Calculated properties

| Crystal | Symmetry | Case | Theory | Computed band gap [eV] | measured |
|---|---|---|---|---|---|
| Bi2Te2S | R-3m | sheet, 3 layers | r2SCAN+rVV10 | 0.60 | bulk Bi2Te2S (R-3m): band gap 0.22 eV (polycrystal, from the Seebeck coefficient against temperature) |
| HgIn2S4 | Fd-3m | - | HSE06@PBE | 1.24 | band gap 2.0 eV (spinel, 300 K, direct, optical) |